compound, space group, system, functional, remark, result, lab value
In3O6Y, R3, -, SevenNet-0 (machine-learned potential), -, volume 13.7 Å³/atom, -
Pb6Te7Zn, R-3m, -, GGA-PBEsol, -, volume 31.8 Å³/atom, -
FFe2P, R-3m, at the lattice parameters of Co2PF, GGA-PBEsol, -, average nearest-neighbor distance 2.231 angstrom; mean distance d_avg of the 6 nearest atoms from the Fe site 2.243 angstrom, -
Pb2SSe, P4/mmm, -, GGA-PBE, -, total-energy difference E − E_Pmm2 0.79 meV per atom, -
Zn4SbB3O10, Cm, "+3% uniaxial strain along [100], other dimensions held", GGA-PBE, -, strain energy 4.697 meV per atom; uniaxial stress (tension positive) 4.564 GPa, -
AlAsBN, R3m, -, GGA-PBEsol, -, formation energy per atom -0.60 eV atom⁻¹, -
CrO8Ru2Ti, P2/m, at the lattice parameters of WTiRu2O8, GGA-PBEsol, doubtful, computed VBM–CBM gap 0.00 eV, -
AsGaInN, P3m1, -, SevenNet-l3i5 (machine-learned potential), -, C44 17.58 GPa; ν (Hill average) 0.336; empirical Vickers hardness estimate 3.674 GPa; polycrystalline P-wave velocity 4.129 km s⁻¹; isotropic aggregate V_S 2.052 km s⁻¹; elastic Debye temperature θ_D 254.1 K, -
S5V2, P2/m, under 1.5 GPa pressure, GGA-PBE, -, density of states N(E) averaged over approximately E_F ± 0.2 eV 0.512 states/eV per atom; spin polarization near the Fermi level 15.45 %; largest on-site spin moment 0.604 Bohr magnetons; enthalpy with the I4/mmm phase taken as zero -121.5 meV per atom, -
Cd4SSe3, P3m1, -, r²SCAN, -, formation energy per atom -0.76 eV atom⁻¹, -
LaTaO4, P-4m2, -, r²SCAN, -, density ρ 8.471 g/cc; average nearest-neighbor distance 2.159 angstrom; length of lattice vector a 3.616 angstrom; c-axis length 5.756 angstrom; mean distance d_avg of the 4 nearest atoms from the La site 2.290 angstrom, -
MgO, P4_2/mnm, "ε_[001] = -2%, uniaxial", GGA-PBE, -, electron band mass 0.36 mₑ, -
N4PbSi2, I-42d, -, r²SCAN, -, electron band mass 0.30 mₑ, -
rock-salt BN, -, -, DFT-LDA, -, B_0 416 GPa, "BN (cubic, F-43m): bulk modulus 400 GPa"
AuFeOSe, Cmme, -, GGA-PBE, -, formation energy per atom -0.25 eV atom⁻¹, -
AsLu2O8P, I-4m2, -, SevenNet-0+D3(BJ) (machine-learned potential), -, G_Hill 63.09 GPa; isotropic Young's modulus in the Voigt–Reuss–Hill (VRH) scheme 166.1 GPa; C11 268.2 GPa; C12 51.35 GPa; C13 101.2 GPa; C33 341.0 GPa, -
CuAu-ordered GaAlAs2, P-4m2, -, MACE-MPA-0 (machine-learned potential), -, volume 23.6 Å³/atom, -
C2SiTaTi2, P3m1, -, r²SCAN, "doubtful: the average over energy may be far from the value at the Fermi level itself, and can even change the other way", density of states N(E) averaged over approximately E_F ± 0.4 eV 0.322 states/eV per atom, -
rock-salt ClRb, Fm-3m, -, r2SCAN+D3(BJ), without LO-TO splitting, highest Γ-point phonon frequency 126 cm⁻¹, "ClRb (Fm-3m): highest zone-centre phonon 118 cm⁻¹ (film, far-infrared transmission)"
HfN3Zr2, P2_1/m, "uniaxial strain ∥ [100]: +1.5%, transverse dimensions constant", GGA-PBE, -, density of states N(E) averaged over approximately E_F ± 0.4 eV 0.318 states/eV per atom; strain energy 3.542 meV per atom; uniaxial stress (tension positive) 6.415 GPa, -
AlAsIn4Sb4, Imm2, -, PET-OMat-S (machine-learned potential), -, formation energy per atom -0.13 eV atom⁻¹, -
HfS6SnZr, P3m1, -, PBE+D3(BJ), -, computed lowest direct bandgap 1.537 eV, -
As2EuPdPt, P4/nmm, (001)-plane biaxial strain: +3%, GGA-PBE, doubtful, density of states N(E) averaged over approximately E_F ± 0.2 eV 0.952 states/eV per atom; spin polarization near the Fermi level 51.13 %, -
rock-salt InN, -, at the lattice parameters of ScN, optB86b-vdW, -, ν (Hill average) 0.294; polycrystalline P-wave velocity 7.117 km s⁻¹; isotropic aggregate V_S 3.846 km s⁻¹; elastic Debye temperature θ_D 569.0 K, unstrained InN (P63mc): Debye temperature 674 K (300 K)
SbSn, P6_3/mmc, -, GGA-PBE, doubtful, total-energy difference E − E_P-6m2 -102.0 meV per atom, -
C2NbSi, P3m1, -, GGA-PBE, -, wavenumber of the lowest-lying optical phonon at the Brillouin zone centre (negative if imaginary) 84.14 cm⁻¹, -
β-GaSe, P63/mmc, +1% biaxial strain in the (0001) plane, DFT-LDA, -, volume 23.9 Å³/atom, unstrained GaSe (P63/mmc): volume 24.13 Å³/atom (diffraction)
GeSi3, P3m1, "+2% biaxial strain in the (10-10) plane, other dimensions held", GFN1-xTB (tight binding), -, strain energy 10.12 meV per atom; ⟨σ_∥⟩ (tension positive) 3.365 GPa, -
Mo2TaTi, Cmm2, -, GGA-PBEsol, -, wavenumber of the lowest-lying optical phonon at the Brillouin zone centre (negative if imaginary) 90.30 cm⁻¹, -
AuInTe2, R-3m, -, GGA-PBEsol, -, computed VBM–CBM gap 0.00 eV, -
Au2CoO4, Pnma, -, PBE+U, -, magnetic moment per atom 0.43 Bohr magnetons per atom, -
Mo2TaW, P2/m, "(001) biaxial strain, ε_∥ = +2%, ε_⊥ = 0", EAM (force field), -, strain energy 23.16 meV per atom; ⟨σ_∥⟩ (tension positive) 10.89 GPa, -